Calculated properties

Crystal; Space group; Case; Theory; Remark; Result; measured
PbSb2O6; P-31m; neutral Pb interstitial, 27-atom cell, from the pure elements; PBEsol; doubtful: it includes the strain energy of another functional's geometry; defect formation energy 2.46 eV; -
monoclinic Si₆TaW₂; C2/m; -; PBE; -; "a 8.605 Å; b 3.241 Å; c-axis length 9.770 Å"; -
tetragonal AgAl₂Co(110) surface; P4/mmm; d_slab = 8.0 Å; PBEsol; -; WF 4.80 eV; -
Sb₂SeTe₂; -; 2D form; TPSS; doubtful; ionization energy 5.05 eV; -
TiSnS4; Imma; (110) surface, 7.5 Å film; PBEsol; -; CBM depth below vacuum 5.51 eV; -
monoclinic GeO₆Si₂; C2; Ga substitutional on Ge, sublattice concentration 1/4; PBEsol; -; "net magnetic moment of the simulation cell (spin only) 1 μ_B; largest on-site spin moment 0.115 μ_B"; -
MgCdZn2O4; P3m1; neutral Zn-on-Cd antisite, 32-atom cell; LDA; -; "average outward displacement of the defect's nearest neighbors -0.174 Å; maximum host-atom displacement 0.234 Å"; -
Ga4NP3; P-4m2; neutral P vacancy (site 1 of 2), 32-atom cell, from the pure elements; r2SCAN; -; defect formation energy 3.39 eV; -
orthorhombic O₄SiTi; Cmmm; -; PBEsol; -; "hole conductivity effective mass (directional harmonic mean) 1.766 m0; Voigt–Reuss–Hill shear modulus 149.7 GPa; Hill Young's modulus EH 375.9 GPa; Voigt-Reuss-Hill Poisson ratio ν_VRH 0.256; polycrystalline longitudinal elastic wave velocity vl 10.36 km s⁻¹"; -
monoclinic NbO₄Y(001) surface; P2/c; d_slab = 10.5 Å; WC; -; CBM depth below vacuum 3.74 eV; -
rhombohedral FNSr₂; R3̄m; -; PBE; -; "a 3.790 Å; c-axis length 18.71 Å; density 4.457 g/cm3; average nearest-neighbor distance ⟨dNN⟩ 2.637 Å; minimum interatomic distance 2.583 Å"; -
orthorhombic LaN₂OTa(110) surface; Fmmm; d_slab = 8.4 Å; PBEsol; -; computed band-gap energy 1.13 eV; bulk LaN2OTa (alloy, C2/m): band gap = 1.9 eV (optical measurement)
Co2Cu3; Immm; -; PBEsol; -; magnetic moment 0.67 Bohr magnetons per atom; -
WMoSi4; P4/mmm; (110) surface, 6.8 Å film; r2SCAN; -; density of states within about 0.2 eV of the Fermi energy 0.588 states/eV per atom; -
trigonal ordered Mg₀.₅Zn₀.₅O(112̄0) surface; P3m1; d_slab = 4.9 Å; PBE; -; CBM depth below vacuum 3.51 eV; -
orthorhombic CdPb₃Rh₂; Fmm2; -; PBE; -; cell volume per atom 22.1 Å³/atom; -
trigonal HfSeTe; P3m1; 2D form, number of layers: 3; PBE; -; density of states within about 0.2 eV of the Fermi energy 0.198 states/eV per atom; -
anatase HfO₂(110) surface; -; d_slab = 7.0 Å; HSE06@PBE; -; CBM depth below vacuum 2.05 eV; HfO2 (phase not stated): electron affinity = 2.5 eV
Al5PAs3Sb; Imm2; (010) surface, 8.2 Å film; PET-MAD-S 1.6+D3(BJ) (machine-learned potential); -; specific surface energy 0.92 J/m^2; -
tetragonal CHfN₂Ti₂; I4/mmm; Se substitutional on N, sublattice concentration 1/10; PBEsol; -; density of states within about 0.4 eV of the Fermi energy 0.319 states/eV per atom; -
half-Heusler RuSbTa; -; Co substitutional on Ru, sublattice concentration 1/8; PBEsol; -; "a 6.098 Å; doped-site bond distance d_avg, averaged over the 8 nearest neighbours 2.595 Å; lattice volume change on a per-atom basis -1.244 %"; -
rhombohedral ordered Na₀.₅Li₀.₅NbO₃; R3; N substitutional on O (3-fold site), sublattice concentration 1/24; r2SCANh; doubtful; computed width of the largest electronic gap close to EF 1.913 eV; -
theta-Al₂O₃; -; Ga substitutional on Al (6-fold site), sublattice concentration 1/12; SevenNet-l3i5+D3(BJ) (machine-learned potential); -; substitution energy E_sub 3.07 eV; -
GeBi2Te4; R3m; sheet, 2 layers; LDA; doubtful; WF 5.45 eV; -